rigid-ion Morse (force field) predicts that barium zirconium titanium oxide (Ba2ZrTiO6) in Fm-3m (+1% strain along the [001] axis, no transverse cell relaxation) has a strain energy per atom of 1.079 meV atom⁻¹ and an applied uniaxial stress (σ > 0 for tension) of 2.470 GPa.
LDA predicts that NbWS2Se2 in P-6m2 has a mean density of states in a window of roughly ±0.2 eV centred on E_F of 0.475 states/eV per atom.
TPSS gives indium sodium oxide (In3Na5O4) in Pmm2 a mean density of states in a window of roughly ±0.4 eV centred on E_F of 0.132 states/eV per atom.
PET-OMAD-S (machine-learned potential) gives TlSe-type TlInS2 ([001]–[100] shear strain: +1.5%) (remark: without LO-TO splitting) a highest-frequency Γ mode without LO–TO splitting of 329 cm^-1.
r2SCAN gives aluminum gallium arsenide (Al3GaAs4) in P-43m ((111) in-plane biaxial strain of +3%) a hole effective mass (harmonic mean over directions) of 0.200 m_e.
PBEsol predicts that B2Al5P2As5 in R3m (remark: doubtful: it includes the strain energy of another functional's geometry) has an E_f of -0.19 eV atom⁻¹.
r²SCAN+D3(BJ) gives hexagonal close-packed La (ε_[11-20] = -2.4%, uniaxial) a mean density of states in a window of roughly ±0.2 eV centred on E_F of 1.791 states/eV per atom, a mean carrier speed at the Fermi energy of 3.673 10⁵ m/s, a strain energy per atom of 2.562 meV atom⁻¹ and an applied uniaxial stress (σ > 0 for tension) of -0.844 GPa.
HSE06@PBE predicts that Rb2PbCl6 in Fm-3m has a calculated E_g (direct) of 2.366 eV.
LDA gives vacancy-ordered double perovskite K2TiCl6 in Fm-3m (remark: doubtful) an effective mass of electrons of 1.57 m_e.
LDA predicts that delta-HfN (at 4.5 gigapascals) has an average volume per atom of 11.0 Å³ per atom. Experiment gives HfN (Fm-3m) at ambient pressure a volume of 11.53 Å³/atom (diffraction).
r2SCAN gives TiSiN2O in P21 (+3% biaxial strain in the (001) plane) a strain energy per atom of 14.20 meV atom⁻¹ and an average in-plane stress (tensile positive) of 5.657 GPa.
LDA gives InAlNSb in P3m1 (+2% strain along the [0001] axis, no transverse cell relaxation) a minimum optical phonon frequency ω_min at the Γ point (imaginary modes negative) of 65.04 cm^-1.